Au5Sn (R32), -0.75% uniaxial strain along [0001]; r²SCAN+D3(BJ)-ATM+SOC; average volume per atom 18.0 Å3/atom; vs experiment: unstrained Au5Sn (R32): volume 17.88 Å³/atom (diffraction)
BaAgSi (P63/mmc), on the lattice of BaCuSi; DFT (PBEsol); electron-phonon resistivity at 300 K 37.9 μΩ·cm
ordered MnS0.8Se0.2 (Cm); r2SCAN meta-GGA (remark: not the ground state); maximum atom-resolved spin moment 4.487 Bohr magnetons
SrLa2S2F4 (I4/mmm); PET-MAD-S 1.6 (machine-learned potential); enthalpy of formation -3.76 eV per atom